PBEsol predicts that Na2NbPO6 (space group R32) (remark: doubtful) has a directionally averaged hole effective mass (harmonic mean) of 1.846 m₀.

PBE gives Pb6SSe3Te2 (space group Pm) (remark: doubtful) a directionally averaged hole effective mass (harmonic mean) of 0.102 m₀.

vdW-DF-cx gives SiGe$_5$N$_8$ (space group Pm, #6) (sheared by +2.25% between the [010] and [001] axes) (remark: doubtful) a directionally averaged hole effective mass (harmonic mean) of 8.551 m₀.

PBEsol gives a sheet of BiLiBr$_4$ (+1% in-plane biaxial strain) a directionally averaged hole effective mass (harmonic mean) of 1.060 m₀, a strain energy per atom of 0.647 meV atom⁻¹ and a mean normal membrane stress (tension positive) of 0.231 N/m.

optB86b-vdW predicts that YAlO3 (space group R32) (remark: doubtful) has a directionally averaged hole effective mass (harmonic mean) of 1.731 m₀.

SCAN predicts that Ca2HfZrO6 (space group P4/mmm) (remark: doubtful) has a directionally averaged hole effective mass (harmonic mean) of 1.295 m₀.

In the lab, GeS (Pnma) shows a hole mass of 1.59 m_e (orthorhombic layered, along b, 77 K, ARPES). rVV10 gives orthorhombic GeS (space group Pnma) (remark: doubtful) a directionally averaged hole effective mass (harmonic mean) of 0.507 m₀.

PBEsol gives zinc-blende GeC ((110) biaxial strain, ε = -2.25%) a directionally averaged hole effective mass (harmonic mean) of 0.360 m₀, a strain energy per atom of 18.18 meV atom⁻¹ and a direction-averaged in-plane stress σ$_{ip}$ (positive for tension) of -11.11 GPa.

PBEsol gives GeSi$_3$O$_8$ (space group Immm, #71) a directionally averaged hole effective mass (harmonic mean) of 1.254 m₀.

LDA predicts that ZrCl4 (space group P2/c) (at 6 GPa) (remark: doubtful) has a directionally averaged hole effective mass (harmonic mean) of 1.027 m₀.

LDA gives PbCdTe$_2$ (space group P-4m2, #115) a directionally averaged hole effective mass (harmonic mean) of 0.510 m₀.

LDA gives Sn$_3$SSe$_5$ (space group P3m1, #156) a directionally averaged hole effective mass (harmonic mean) of 0.619 m₀.

PBE gives NbInBa$_2$O$_6$ (space group P4/mmm, #123) (remark: doubtful: the gap is so narrow that the bands may be inverted) a directionally averaged hole effective mass (harmonic mean) of 0.637 m₀.

PBE predicts that SnSi$_4$C$_5$ (space group R3m, #160) (sheared by +6.75% between the [1-100] and [0001] axes) has a directionally averaged hole effective mass (harmonic mean) of 0.619 m₀, a strain energy per atom of 20.74 meV atom⁻¹ and a tangential stress of 8.522 GPa.

WC predicts that rutile SnO$_2$ (remark: doubtful: the gap is so narrow that the bands may be inverted) has a directionally averaged hole effective mass (harmonic mean) of 1.455 m₀.

rSCAN predicts that Li5TaO5 (space group C2/m) (-0.8% uniaxial strain along [100]) (remark: doubtful) has a directionally averaged hole effective mass (harmonic mean) of 1.831 m₀.

rev-vdW-DF2 predicts that InBAl$_2$As$_4$ (space group Pm, #6) has a directionally averaged hole effective mass (harmonic mean) of 0.169 m₀.

PBE gives K5NaSe3 (space group P-62m) (on the lattice of Rb5NaSe3) (remark: doubtful) a directionally averaged hole effective mass (harmonic mean) of 1.549 m₀.

PBEsol predicts that TiSi3O8 (space group C2) (remark: doubtful) has a directionally averaged hole effective mass (harmonic mean) of 2.453 m₀.

PBEsol gives TiHfSrBaO$_6$ (space group Pmm2, #25) (remark: doubtful) a directionally averaged hole effective mass (harmonic mean) of 1.278 m₀.

PBE+D3(BJ) gives MoSSe (space group P-6m2) (+2% biaxial strain in the (0001) plane) a directionally averaged hole effective mass (harmonic mean) of 0.697 m₀, a strain energy per atom of 10.72 meV atom⁻¹ and a direction-averaged in-plane stress σ$_{ip}$ (positive for tension) of 4.676 GPa.

r2SCAN gives GeSc$_2$Se$_2$Te$_2$ (space group I-4m2, #119) (-3.6% (001) biaxial strain, out-of-plane dimension fixed) (remark: doubtful: the gap is so narrow that the bands may be inverted) a directionally averaged hole effective mass (harmonic mean) of 0.152 m₀.

PW91 gives Be$_4$CdS$_5$ (space group R3m, #160) a directionally averaged hole effective mass (harmonic mean) of 0.731 m₀.

PBE+SOC gives a sheet of InS (ΔL/L$_0$ = +1.5% along the in-plane direction orthogonal to a shortest lattice vector, other dimensions clamped) (remark: doubtful) a directionally averaged hole effective mass (harmonic mean) of 3.032 m₀.

PBEsol predicts that Mn$_2$Ba$_3$O$_8$ (space group R-3m, #166) (uniaxial strain ∥ [0001]: +1%) (remark: doubtful) has a directionally averaged hole effective mass (harmonic mean) of 4.672 m₀.

RPBE gives GeSi$_3$ (space group Cm, #8) (+2% strain along the [001] axis, no transverse cell relaxation) a directionally averaged hole effective mass (harmonic mean) of 0.261 m₀.

r2SCAN predicts that ReAgO$_4$ (space group I4$_1$/a, #88) ((100) biaxial strain, ε = +2.4%) (remark: doubtful) has a directionally averaged hole effective mass (harmonic mean) of 2.355 m₀.

PBEsol predicts that SiO$_2$ (space group P6$_2$22, #180) ((10-10) biaxial strain, ε = +2.4%) (remark: doubtful) has a directionally averaged hole effective mass (harmonic mean) of 2.590 m₀.

PBEsol predicts that GaRbO$_2$ (space group Fd-3m, #227) ((001) biaxial strain, ε = -1%) (remark: doubtful) has a directionally averaged hole effective mass (harmonic mean) of 1.973 m₀ and a direction-averaged in-plane stress σ$_{ip}$ (positive for tension) of -0.236 GPa.

LDA predicts that Al$_5$Ga$_2$As$_5$Sb$_2$ (space group R3m, #160) has a directionally averaged hole effective mass (harmonic mean) of 0.177 m₀.

PBE gives HgMg$_4$Te$_5$ (space group Imm2, #44) a directionally averaged hole effective mass (harmonic mean) of 0.535 m₀, a G$_H$ of 12.58 GPa, a Young's modulus E in the Hill approximation of 33.61 GPa, a VRH Poisson's ratio of 0.336 and an aggregate compressional wave velocity V$_P$ of 3.381 km/s.

PBE+D3(BJ) gives CdSnO2 (space group P4mm) a directionally averaged hole effective mass (harmonic mean) of 0.727 m₀.